DFT results

According to rev-vdW-DF2, pyrite-type NiS2 (Pa-3) has a formation energy of -0.4 eV per atom. When NiS2 (Pa-3) is measured, the formation enthalpy is -131.4 kJ/mol, or -0.454 eV/atom (298 K).

At the vdW-DF3-opt2 level, wurtzite GaN (P63mc) shows an elastic constant C33 of 368 GPa, an elastic constant C44 of 89.9 GPa and an elastic constant C66 of 107 GPa. Measurements on it find a C33 of 398 GPa (single crystal, 300 K), a C44 of 105 GPa (298 K) and a C66 of 122 GPa (wurtzite, Brillouin scattering).

According to r2SCANh, rock-salt SnTe (Fm-3m) has a bulk modulus of 44 GPa. Measurements on it find a bulk modulus of 43.5 GPa (cubic, 300 K).

According to vdW-DF-cx, perovskite potassium trifluorocuprate(II) (I4/mcm, No. 140) (remark: the same as without the splitting, since it is a metal in vdW-DF-cx) has a highest phonon at Γ with LO-TO splitting of 433 cm⁻¹.

At the r2SCAN+rVV10 level, caesium silver bismuth chloride double perovskite shows a cohesive energy of 3.16 eV per atom.

At the revTPSS level, AgIn3K2Se6 (C2/c, No. 15) shows a volume of 31 Å³ per atom. As measured, it has a volume of 29.69 Å³/atom (293 K, diffraction).

At the PBEsol level, alpha-strontium metasilicate shows a computed band gap of 4.7 eV.

At the PBE level, rhodochrosite (MnCO3) (R-3c) shows an elastic constant C33 of 112 GPa, an elastic constant C44 of 33.2 GPa and an elastic constant C66 of 51.5 GPa. When MnCO3 (R-3c) is measured, the C33 is 133 GPa (Brillouin scattering), the C44 is 44.5 GPa (Brillouin scattering) and the C66 is 66 GPa (Brillouin scattering).

According to r2SCANh, tetraindium tritelluride (Pnnm, No. 58) has a computed least direct gap of 0.80 eV. In experiments on it, the band gap is 0.48 eV (In4Se3 type, orthorhombic, direct).

According to r2SCAN0, thorium disilicide (P6/mmm, No. 191) has a formation energy of -0.7 eV per atom. In experiments on ThSi2 (P6/mmm), the formation enthalpy is -174.1 kJ/mol (hexagonal, 298 K).

At the an optimally tuned hybrid with spin-orbit coupling level, Ba2ZnWO6 (Fm-3m) (on the r2SCAN structure) shows a computed band gap of 4.9 eV.

At the RPA level, L12 Cu3Pd (structure from r2SCAN relaxation) shows a cohesive energy of 3.47 eV per atom.

At the revTPSS level, GaPd2Zr (Fm-3m, No. 225) shows a volume of 16 Å³ per atom.

At the vdW-DF3-opt2 level, rocksalt potassium bromide (Fm-3m, No. 225) shows a longitudinal speed of sound of 3.20 km/s, a transverse speed of sound of 1.78 km/s and a Debye temperature of 172 K. In the lab, KBr (Fm-3m) shows a longitudinal speed of sound of 3.08 km/s (298 K), a transverse speed of sound of 1.685 km/s (NaCl structure, polycrystal, derived from elastic constants and density, VRH average) and a Debye temperature of 174 K (near absolute zero).

According to PBEsol with ACBN0's U's, Cu2O5S2Sc2Sr3 (I4/mmm, No. 139) (structure from r2SCAN relaxation) has a computed band gap of 2.4 eV. Experiment gives Cu2O5S2Sc2Sr3 (I4/mmm) a band gap of 3.11 eV (powder, diffuse reflectance).

According to revPBE+D3, K2EuSiSe5 (P21/c) has a computed least direct gap of 0.35 eV. In experiments on K2EuSiSe5 (P21/c), the band gap is 2.0 eV (monoclinic).

At the evGW0 level, tetragonal trizinc diphosphide (structure from r2SCAN relaxation) shows a computed band gap of 1.3 eV. Measurements on it find a band gap of 1.5 eV.

According to SCAN, chalcopyrite AISe has a formation energy of -0.5 eV per atom. Measurements on it find a formation enthalpy of -241.8 kJ/mol, or -0.6265 eV/atom.

According to B3LYP, B6Ca10Ge16O51 (Pba2, No. 32) (structure from r2SCAN relaxation) has a computed band gap of 5.2 eV.

According to HSEsol, tetragonal bismuth(III) oxybromide (P4/nmm, No. 129) (remark: the highest polar mode's) has a TO phonon at Γ of 495 cm⁻¹.

According to optB86b-vdW, stephanite (Ag5S4Sb) has a lattice constant a of 7.825 Å, a lattice constant b of 12.313 Å and a lattice constant c of 8.530 Å. As measured, it has a = 7.84, b = 12.47, c = 8.54 Å (diffraction, on the paper's own axes).

According to BLYP, diiron phosphide (P-62m, No. 189) has a magnetic moment of 1.0 μB per atom. Measurements on it find a saturation moment per atom of 0.9567 μB (hexagonal Fe2P type, magnetisation).

According to r2SCANh, disilver dimolybdate (P-1, No. 2) has a volume of 13 Å³ per atom. In the lab, it shows a volume of 13.37 Å³/atom (diffraction).

At the r2SCAN level, B2 MgY shows a volume of 28 Å³ per atom. In experiments on MgY (Pm-3m), the volume is 27.65 Å³/atom (diffraction).

According to an optimally tuned hybrid with spin-orbit coupling, KTaO3 (Pm-3m) (on the r2SCAN structure) has a computed band gap of 3.9 eV. In the lab, it shows a band gap of 3.55 eV (295 K, spectroscopic ellipsometry).

According to PBE0, trigonal caesium bismuth bromide has a computed least direct gap of 3.98 eV. In experiments on Cs3Bi2Br9 (P-3m1), the optical gap is 2.84 eV (at the exciton peak, at room temperature, by spectroscopic ellipsometry, on a single crystal).

At the SCAN level, zinc gallium oxide spinel shows an elastic constant C33 of 273 GPa, an elastic constant C44 of 124 GPa and an elastic constant C66 of 124 GPa.

According to MS2, Ni2HfGa (Fm-3m) has a volume of 13 Å³ per atom. As measured, it has a volume of 13.81 Å³/atom (diffraction).

At the PBE+D3 level, D88 pentatitanium trisilicide shows a volume of 15 Å³ per atom. Experiment gives it a volume of 15.57 Å³/atom (diffraction).

At the LDA level, kyawthuite (BiSbO4) (C2/c) (remark: the highest of several in any direction) shows a LO phonon at Γ of 737 cm⁻¹.

According to r2SCAN, cubic perovskite KMnF3 (Pm-3m) has a cohesive energy of 4.33 eV per atom.

At the r2SCAN level, calcium titanosilicate (C2/c, No. 15) shows a formation energy of -3.3 eV per atom. As measured, CaTiSiO5 (titanite, P21/c) has a formation enthalpy of -2596.7 kJ/mol (298.15 K).